crystal  symmetry  system  measured  functional  remark  result
MgZnO2  I-42d  Mn substituting for Zn, under +0.75% of biaxial strain in the (001) plane, 1 in 8  Mg0.5Zn0.5O (alloy): band gap 4.5 eV (film, metastable solid solution)  GW (G₀W₀@r²SCAN)  doubtful  calculated largest energy gap near the Fermi level 2.488 eV
trigonal Hf$_{2}$TiSSe$_{5}$  P3m1, #156  chlorine substituting for sulfur, on 1 of 4 sublattice sites  -  PET-OMat-S+D3(BJ) (machine-learned potential)  -  substitutional energy -0.2 eV
ZnC4H2O4  C2/c  P substituting for C (next to 1 H), 12.5% P  -  GW (G₀W₀@r²SCAN)  -  calculated occupied-unoccupied gap 3.393 eV
trigonal sodium hexafluorotitanate  P$\bar{3}$1m, #162  sulfur substituting for fluorine, on 1 of 18 sublattice sites  -  LDA  -  total magnetic moment per cell 1 μB; maximum spin magnetic moment on a single atom 0.462 μB
orthorhombic Ca$_{2}$Ga$_{2}$O$_{5}$  Ima2, #46  lutetium substituting for calcium, dopant: Lu, 25%  -  r²SCAN  -  cell parameter a 14.83 angstrom; b-axis lattice constant 5.550 angstrom; lattice constant c 5.367 angstrom; average nearest-neighbor distance at the 7-coordinate dopant site 2.347 angstrom; ΔV/V (per-atom volumes) 1.646 %
Ni5Hg  Cmmm  -  -  PBEsol+DMFT  -  largest lasting magnetic moment of any d shell in the paramagnetic regime 0.312 μB; largest instantaneous d-shell moment m$_{inst}$ 1.017 μB; QP mass enhancement 2.303
monoclinic Na$_{3}$AgAl$_{2}$B$_{2}$S$_{8}$  C2, #5  -  -  MACE-MPA-0 (machine-learned potential)  doubtful: the cell and its end members may not have kept one structure  ΔH$_{mix}$ relative to Ag$_{2}$AlBS$_{4}$ (I$\bar{4}$) and Na$_{2}$AlBS$_{4}$ (I$\bar{4}$) -1.712 meV/atom
monoclinic CuZnP$_{2}$O$_{7}$  C2, #5  nitrogen substituting for oxygen (site 1 of 4), on 1 of 28 sublattice sites  -  HSE06  doubtful  calculated largest energy gap near the Fermi level 2.030 eV
D024 TiPt$_{3}$  P6$_{3}$/mmc, #194  gold substituting for platinum (site 1 of 2), dopant: Au, 8.33%  -  r²SCAN  -  cell parameter a 5.557 angstrom; lattice constant c 9.113 angstrom; average nearest-neighbor distance at the 12-coordinate dopant site 2.794 angstrom; ΔV/V (per-atom volumes) 0.912 %
TmSeO3Cl  Pnma  (010) surface, 6.9 Å film  -  HISS  -  maximum spin magnetic moment on a single atom 1.969 μB
tetragonal BaAl$_{2}$Te$_{4}$  P4/nbm, #125  (101) surface plane, film thickness 7.8 Å  -  HSE06  -  calculated smallest valence-to-conduction band gap at the same k-point 2.674 eV
hexagonal BaPt$_{2}$In  P6$_{3}$/mmc, #194  (10$\bar{1}$0) surface plane, film thickness 12.0 Å  -  HSE06  -  work function 3.4 eV
Ru  R-3m  (11-20) surface, 5.4 Å film  Ru (P63/mmc): work function 4.6 eV (metallic Ru on electrode surface)  HSE06  -  work function 4.5 eV
tetragonal VGeSb  P4/nmm, #129  (100) surface plane, film thickness 5.4 Å  -  PBEsol  -  net magnetization 0.4 μB/atom
triclinic Ba$_{2}$NiTe$_{4}$O$_{10}$Cl$_{2}$  P$\bar{1}$, #2  neutral tellurium vacancy (3-fold site), 38-site supercell  -  DSH  doubtful  calculated largest energy gap near the Fermi level 2.585 eV
rhombohedral Zr$_{3}$N  R$\bar{3}$c, #167  neutral nitrogen vacancy, 32-atom cell, N-rich growth conditions  -  PBEsol  -  ΔE$_{f}$ 4.1 eV
tetragonal cobalt(II) telluride  P4/nmm, #129  nanosheet, 2 layers thick  -  rVV10  -  work function 4.2 eV
tetragonal Cs$_{2}$TeCl$_{4}$Br$_{2}$  I4/mmm, #139  neutral bromine vacancy, 36-atom supercell, referenced to the pure elements  -  r²SCAN  -  ΔE$_{f}$ 1.7 eV
orthorhombic Tl$_{2}$Cu$_{2}$GeTe$_{4}$  Fmm2, #42  neutral antisite germanium on the thallium sublattice, 36-atom supercell, referenced to the pure elements  -  SOGGA  doubtful: it includes the strain energy of another functional's geometry  ΔE$_{f}$ 1.0 eV
rhombohedral Mg$_{4}$YCu$_{2}$  R$\bar{3}$m, #166  (10$\bar{1}$1) surface plane, film thickness 4.1 Å  -  LDA  -  work function 3.6 eV
LaPdAgAl2  Cmme  Zn substituting for Al (5-fold site), 1 in 12  -  PBEsol  -  substitutional energy 0.6 eV
tetragonal MgLaSn  P4/nmm, #129  -  -  MACE-MPA-0 (machine-learned potential)  -  second-order elastic constant C$_{44}$ 14.38 GPa; Poisson's ratio (Hill) 0.315; v$_{L}$ (polycrystal) 3.821 km s⁻¹; transverse acoustic velocity v$_{T}$ in polycrystalline form 1.987 km s⁻¹; θ$_{D}$^el 217.0 K
tetragonal vanadyl molybdate  P4/n, #85  -  ordered moment 0.41 μB (for V, 2 K, neutron powder diffraction)  rVV10  -  average DOS within approximately ±0.4 eV of the Fermi level 0.123 states/eV per atom; electron spin polarization in an energy window around E$_{F}$ 44.85 %; maximum spin magnetic moment on a single atom 0.643 μB
monoclinic SrPd$_{2}$Ga  C2/m, #12  -  -  r²SCAN+SOC  -  average DOS within approximately ±0.4 eV of the Fermi level 0.381 states/eV per atom
trigonal Al$_{3}$N$_{2}$As  P3m1, #156  neutral nitrogen vacancy (site 3 of 4), 36-atom supercell, referenced to the pure elements  -  r²SCAN  -  ΔE$_{f}$ 5.4 eV
SnGe6Si9  Pm  Ga substituting for Si (site 1 of 9), 1 in 18  -  r²SCAN  -  substitutional energy 0.1 eV
orthorhombic Ge$_{8}$SiC  Imm2, #44  neutral germanium vacancy (site 7 of 8), 50-site supercell  -  HISS  -  average DOS within approximately ±0.4 eV of the Fermi level 0.033 states/eV per atom
YNiIn2  Cmcm  (001) surface, 14.5 Å film  -  PBEsol  -  work function 4.1 eV
Ti2Co3Sn2  R3m  Fe substituting for Co (site 2 of 3), 1 in 12  -  LDA  doubtful: it includes the strain energy of another functional's geometry  substitutional energy 0.3 eV
tetragonal V$_{2}$MoAu  P4/mmm, #123  mercury substituting for gold, on 1 of 8 sublattice sites  -  HSE12s  -  average DOS within approximately ±0.4 eV of the Fermi level 0.837 states/eV per atom
cubic V$_{3}$Mo  Fm$\bar{3}$m, #225  -  -  r²SCAN  -  cell parameter a 6.043 angstrom
orthorhombic aluminum monoxide  Immm, #71  -  -  HSE06  -  volume per atom 13 Å³ per atom